Volume, by material and method

zinc-blende HgSe (F-43m)
- calculated, PBE0: 29.42 Å³/atom
- calculated, DFT-PBE: 30.74 Å³/atom
- calculated, hybrid DFT (HSE06): 29.57 Å³/atom
- expt.: 27.98 Å³/atom (diffraction)
- expt.: 28.07 Å³/atom (diffraction)

Ni3Sn4 (C2/m)
- calculated, hybrid DFT (HSE06): 17.58 Å³/atom
- calculated, DFT (r2SCAN): 17.74 Å³/atom
- calculated, DFT-PBE: 18.35 Å³/atom
- expt.: 17.86 Å³/atom (diffraction)

C6H18AlCl3N2 (Pnma)
- calculated, r²SCAN+D3(BJ): 9.827 Å³/atom
- calculated, rVV10: 9.785 Å³/atom
- calculated, PET-OMAD-S+D3(BJ) (machine-learned potential): 9.37 Å³/atom
- expt.: 10.38 Å³/atom (203 K, diffraction)

CsCl-type ZrRu
- calculated, SevenNet-l3i5 (machine-learned potential): 17.67 Å³/atom
- calculated, DFT (r2SCAN): 17.32 Å³/atom
- calculated, DFT-PBE: 17.47 Å³/atom
- expt.: 17.21 Å³/atom (diffraction)
- expt.: 17.16 Å³/atom (diffraction)

NaNpO2(CO3) (Pmn21)
- calculated, DFT-PBEsol: 14.36 Å³/atom
- calculated, DFT (r2SCAN): 14.21 Å³/atom
- calculated, MACE-MPA-0 (machine-learned potential): 14.94 Å³/atom
- expt.: 14.16 Å³/atom (diffraction)

C10H4S4 (C2221)
- calculated, r²SCAN+rVV10: 12.94 Å³/atom
- expt.: 13.57 Å³/atom (293 K, diffraction)

LiClO2 (P42/ncm)
- calculated, DFT (r2SCAN): 14.26 Å³/atom
- calculated, rev-vdW-DF2: 14.02 Å³/atom
- calculated, SevenNet-l3i5+D3(BJ) (machine-learned potential): 13.71 Å³/atom
- expt.: 14.35 Å³/atom (293 K, diffraction)

C3H10N2O2 (Pna21)
- calculated, r²SCAN+rVV10: 8.44 Å³/atom
- expt.: 8.78 Å³/atom (100 K, diffraction)

NiAs-type CuSn (P63/mmc)
- calculated, DFT-PBE: 19.35 Å³/atom
- calculated, DFT (LDA): 17.76 Å³/atom
- calculated, DFT (r2SCAN): 18.59 Å³/atom
- expt.: 19.33 Å³/atom (diffraction)

KGdMo2O8 (Pbcn)
- calculated, DFT (r2SCAN): 15.72 Å³/atom
- expt.: 15.51 Å³/atom (293 K, diffraction)

NaCa4(BO3)3 (Ama2)
- calculated, DFT (r2SCAN): 11.36 Å³/atom
- expt.: 11.50 Å³/atom (295 K, diffraction)

CsLu7S11 (Cmce)
- calculated, DFT (LDA): 23.51 Å³/atom
- calculated, DFT-PBE: 25.64 Å³/atom
- calculated, DFT-PBEsol: 24.31 Å³/atom
- expt.: 25.13 Å³/atom (293 K, diffraction)